Simulation summary

A neutral Nb vacancy in NbVO4 (space group I41md) (36-atom cell, from the pure elements) was studied in DFT (r2SCAN) (remark: doubtful: it includes the strain energy of another functional's geometry), where its formation energy E$_f$ equals 6.0 eV.
The (110) surface plane of RbInS$_2$ (space group I-42d, No. 122) (10.4 Å film) was studied in DFT-PBEsol, where its electron affinity χ equals 3.1 eV.
Within DFT (r2SCAN), an yttrium-on-zirconium substitution (site 2 of 2) in ordered Hf$_{0.25}$Zr$_{0.75}$O$_2$ (space group I-42m, No. 121) (16.7% Y) is found to have an a-axis length of 5.140 Å, a c lattice constant of 10.43 Å, a mean dopant–neighbour distance over the 4 closest atoms of 2.261 Å and a ΔV/V (per-atom volumes) of 2.358 %.
Within PW91, the (001) surface plane of W$_2$Mo (space group I4/mmm, No. 139) (9.5 Å film) (remark: doubtful: it includes the strain energy of another functional's geometry) is found to have a surface formation energy of 3.9 J m-2.
The (001) surface plane of reidite (zirconium(IV) silicate) (10.5 Å film) was studied in MACE-MPA-0+D3(BJ) (machine-learned potential), where its surface formation energy equals 1.2 J m-2.
MgHg2Te3 (space group I-4m2) was studied in DFT-PBEsol, where its E$_{form}$ equals -0.4 eV atom⁻¹.
Mn substituting for Ni in RuNiAl2 (space group Fm-3m) (1 in 8) was studied in DFT-PBE (remark: doubtful), where its spin polarization near E$_F$ equals -12.74 %, its total spin moment per cell equals 0.236 Bohr magnetons and its maximum site-projected spin moment equals 0.423 Bohr magnetons.
Within DFT-PBE, LaZnPO (space group P4/nmm, No. 129) (under -2.4% of biaxial strain in the (001) plane (on the ordered crystal's own axes)) is found to have an a-axis length of 3.948 Å and a c lattice constant of 9.129 Å. Measurements on unstrained LaZnPO (P4/nmm) find a = 4.04, c = 8.91 Å.
Within DFT-PBEsol, an indium-on-germanium substitution (site 2 of 2) in a sheet of GeAsSe (1 in 8) is found to have an ionization potential (IP) of 5.6 eV.
Within DFT-PBE, the (0001) surface plane of GaAlO$_3$ (space group R-3, No. 148) (17.9 Å film) is found to have a nearest-neighbor distance averaged over all atoms of 1.886 Å, a slab thickness d between the centres of the outermost atoms of 15.93 Å and a minimum nearest-neighbour distance of 1.793 Å.
Within DFT-PBEsol, a sheet of Ga6Te3Se2S (remark: doubtful: the cell and its end members may not have kept one structure) is found to have an alloy formation energy referenced to the corresponding Ga$_2$TeSe and Ga$_2$TeS sheets of -1.647 meV atom⁻¹.
Within DFT-PBEsol, the (010) surface plane of orthorhombic caesium lead bromide (6.8 Å film) is found to have a surface formation energy of 0.2 J m-2.
Within PET-OMAD-S (machine-learned potential), a neutral Nb vacancy in Ta3NbC4 (space group P4/mmm) (32-atom cell, from the pure elements) is found to have a formation energy E$_f$ of 4.3 eV.
ZnSnO3 (space group C2/m) was studied in HSE06@PBE, where its calculated bandgap equals 2.4 eV. Experimentally, ZnSnO3 (phase not stated) has a band gap of 3.5 eV (1e+20 carriers per cm³).
A phosphorus-on-oxygen substitution in RbTlO (space group P4/nmm, No. 129) (1 in 8) was studied in PBE+D4 (remark: doubtful: it includes the strain energy of another functional's geometry), where its ΔE$_{sub}$ equals 3.3 eV.
Within PET-OMAD-S+D3(BJ) (machine-learned potential), chalcopyrite CuGaSe2 (space group I-42d) is found to have an E$_{form}$ of -0.4 eV atom⁻¹. Measurements on it find a formation enthalpy of -316.6 kJ/mol.
The (11-20) surface plane of PtAu (space group P-6m2, No. 187) (7.0 Å film) was studied in DFT (r2SCAN), where its surface formation energy equals 1.5 J m-2.
GaAl$_2$ (space group C2/m, No. 12) was studied in revPBE+D3(BJ), where its N(E) within ~0.2 eV of E$_F$ equals 0.394 states/eV per atom.
alpha-MgH2 (space group P42/mnm) was studied in SevenNet-l3i5 (machine-learned potential), where its average volume per atom equals 10 Å^3/atom. Experimentally, it has a volume of 10.27 Å³/atom (diffraction).
Within DFT-PBE, TaAsP (space group Cm) is found to have an E$_{form}$ of -0.6 eV atom⁻¹.
Within MS2, Al substituting for Si (site 1 of 2) in MgSiO3 (space group Imm2) (16.7% Al) is found to have a calculated largest spacing between adjacent energy levels near the Fermi level of 4.624 eV and a calculated energy of the lowest unoccupied state relative to the highest occupied state of 0.000 eV. In the lab, undoped MgSiO3 (enstatite, Pbca) shows a band gap of 8.8 eV (300 K, normal-incidence specular reflectance).
Within DFT-PBE, the (11-20) surface plane of 15R-zinc monosulfide (space group R3m, No. 160) (7.7 Å film) is found to have a surface formation energy of 0.4 J m-2.
Within PET-MAD-S 1.6 (machine-learned potential), the (100) surface plane of ordered Cd$_{0.2}$Hg$_{0.8}$Se (space group I-4m2, No. 119) (8.9 Å film) is found to have a surface formation energy of 0.2 J m-2.
TaSi$_3$Ge$_4$ (space group P-43m, No. 215) was studied in DFT (LDA) (remark: doubtful), where its N(E) within ~0.4 eV of E$_F$ equals 0.374 states/eV per atom.